Simulation summary

VBiO₄ [Cmmm, #65] was studied in r2SCAN (remark: doubtful: the gap is so narrow that the bands may be crossed or inverted), where its calculated min. direct gap equals 0.152 eV.

Within HSE06@PBE, Al₂Li₂SiGe₃O₁₂ [P1, #1] (+0.8% strain applied along the [100] axis) is found to have a calculated min. direct gap of 5.545 eV.

MgSrSeTe [R3m, #160] (in the BaMgSeTe lattice) was studied in PBE0@PBE, where its calculated min. direct gap equals 2.877 eV.

Al3As2Sb [P3m1] was studied in HSEsol, where its calculated min. direct gap equals 1.424 eV.

BN [Fmm2, #42] (-3% strain along the [001] axis, no transverse cell relaxation) was studied in GFN1-xTB (tight binding), where its calculated min. direct gap equals 3.979 eV. When BN (hexagonal (layered), P63/mmc) is measured, the smallest direct gap is 6.42 eV (film, 300 K, photocurrent excitation spectroscopy).

Within LDA, SnTi2O6 [C2] is found to have a calculated min. direct gap of 3.582 eV.

MoW₂Si₆ [C222, #21] (sheared by +4.5% between the [001] and [010] axes) was studied in HSE06, where its calculated min. direct gap equals 1.076 eV.

Mg₃HgS₃Se [P3m1, #156] (in the HgCd₃S₃Se lattice) was studied in PBE, where its calculated min. direct gap equals 0.627 eV.